First-principles data

Crystal & Space group & System & lab value & Theory & Remark & Result \\
\hline
GaSe & P63/mmc & +1% biaxial strain in the (11-20) plane & - & MS2 & - & DOS within ~0.2 eV of E$_F$ 0.298 states/eV per atom \\
ScLuO$_3$ & No. 156 & ε_[1$\bar{1}$00] = -3%, uniaxial & - & GW (G0W0@PBE) & doubtful: the result may have an error that comes from the set-up or the analysis & theoretical direct band gap 4.440 eV \\
CdCl2-type MgCl$_2$ & - & biaxially strained by +2% in the (0001) plane & - & PBE+D3(BJ) & without LO-TO splitting & maximum zone-center phonon frequency (no LO-TO splitting) 329 cm-1 \\
ordered FeSe$_{0.75}$Te$_{0.25}$ & No. 25 & biaxially strained by -1% in the (001) plane & - & DFT (PBEsol) & doubtful & spin polarization near the Fermi level -19.58 % \\
ordered MoS$_{0.25}$Se$_{1.75}$ & No. 156 & biaxially strained by -1% in the (0001) plane & - & GFN1-xTB (tight binding) & - & m$_e$* 0.82 mₑ \\
ordered Sn$_{1.5}$Ge$_{2.5}$C & No. 44 & +3% equibiaxial strain in (001), other strain components zero & - & DFT (PBE) & - & average nearest-neighbor distance 2.398 Å; d$_{min}$(Ge–first shell) 2.249 Å; maximum first-shell Ge–neighbour separation r$_{max}$ 2.678 Å \\
TaNb3As2P2 & Cm & -2.4% uniaxial strain along [010] & - & PET-OMat-S (machine-learned potential) & - & lowest optical phonon frequency at Γ (imaginary shown as negative) 119.5 cm-1 \\
ordered Si$_{0.5}$Ge$_{0.5}$ & No. 25 & biaxially strained by -1.5% in the (001) plane & Si0.5Ge0.5 (diamond-type random alloy, Fd-3m): highest zone-centre phonon 490 cm⁻¹ (film, 300 K, Raman scattering) & PET-MAD-S 1.6 (machine-learned potential) & without LO-TO splitting & maximum zone-center phonon frequency (no LO-TO splitting) 482 cm-1 \\
ordered In$_{0.5}$Al$_{0.5}$Sb & No. 160 & - & - & DFT (PBE) & - & bulk modulus B$_0$ 42 GPa \\
Co$_2$Cu$_3$ & No. 166 & - & - & MACE-MPA-0 (machine-learned potential) & - & volume per atom 11.5 A^3/atom \\
rock-salt SrSe & Fm-3m & +1% biaxial strain in the (001) plane & unstrained SrSe (NaCl type, Fm-3m): band gap 3.81 eV (single crystal, 2 K, indirect, X conduction band to Γ valence band) & PBE0 & - & theoretical VBM–CBM gap 4.17 eV \\
ScInAl$_2$Se$_6$ & No. 146 & - & - & DFT (PBEsol) & without LO-TO splitting & maximum zone-center phonon frequency (no LO-TO splitting) 307 cm-1 \\
Sr$_3$Sn$_2$O$_7$ & No. 139 & - & Sr3Sn2O7 (Cmcm): volume 14.12 Å³/atom (diffraction) & r2SCAN meta-GGA & - & volume per atom 14.2 A^3/atom \\
cubic SrRuO3 & Pm-3m & at 2.5 GPa & SrRuO3 (orthorhombic perovskite, Pnma) at ambient pressure: density 6518 kg/m³ & DFT (PBEsol) & - & lattice parameter along the a axis 3.894 Å; theoretical density 6.657 g/cc; average nearest-neighbor distance 2.108 Å; d$_{min}$(O–first shell) 1.947 Å; maximum first-shell O–neighbour separation r$_{max}$ 1.947 Å; volumetric change -1.307 % \\
chalcopyrite ZnGeAs$_2$ & No. 122 & ε_[001] = +1.5%, uniaxial & - & DFT-LDA & - & strain energy E$_s$ 1.190 meV atom⁻¹; σ (uniaxial, tension positive) 1.164 GPa \\
Ba$_2$HgFeS$_4$ & No. 123 & biaxially strained by +1% in the (110) plane & - & DFT (PBEsol) & - & volume per atom 27.7 A^3/atom \\
KLaHfZrO$_6$ & No. 82 & - & - & MACE-MPA-0 (machine-learned potential) & without LO-TO splitting & maximum zone-center phonon frequency (no LO-TO splitting) 738 cm-1 \\
TaNbV$_2$O$_{10}$ & No. 75 & ε_[001] = +2.4%, uniaxial & - & DFT (PBEsol) & - & lattice parameter along the a axis 6.763 Å; c-axis length 4.098 Å; theoretical density 4.746 g/cc; average nearest-neighbor distance 1.734 Å; d$_{min}$(Ta–first shell) 1.818 Å; maximum first-shell Ta–neighbour separation r$_{max}$ 2.280 Å \\
B2 YZn & No. 221 & - & - & PBE+SOC & - & DOS within ~0.2 eV of E$_F$ 1.120 states/eV per atom; ⟨v$_F$⟩ 3.050 10⁵ m/s \\
ordered Sn$_{0.1}$Ge$_{0.1}$Si$_{0.8}$ & No. 160 & biaxially strained by -0.75% in the (0001) plane & - & DFT (PBE) & - & lattice parameter along the a axis 3.934 Å; c-axis length 48.85 Å; theoretical density 3.165 g/cc; average nearest-neighbor distance 2.388 Å; d$_{min}$(Sn–first shell) 2.513 Å; maximum first-shell Sn–neighbour separation r$_{max}$ 2.613 Å \\
La$_2$Ru$_6$InSi$_3$ & No. 25 & +3% [001] uniaxial strain, lateral dimensions fixed & - & MACE-MPA-0 (machine-learned potential) & doubtful: it relaxed to a cell whose proportions differ from the given one's by over 8% & strain energy E$_s$ 7.154 meV atom⁻¹; σ (uniaxial, tension positive) 4.047 GPa \\
YSc$_4$GaN$_6$ & No. 65 & +1.6% equibiaxial strain in (010), other strain components zero & - & r2SCAN meta-GGA & - & theoretical direct band gap 0.823 eV \\
PdAu$_4$ & No. 12 & +3% equibiaxial strain in (010), other strain components zero & - & DFT (PBEsol) & doubtful & strain energy E$_s$ 32.01 meV atom⁻¹ \\
Ru & - & - & - & DFT-LDA & - & DOS within ~0.2 eV of E$_F$ 0.764 states/eV per atom; ⟨v$_F$⟩ 7.034 10⁵ m/s \\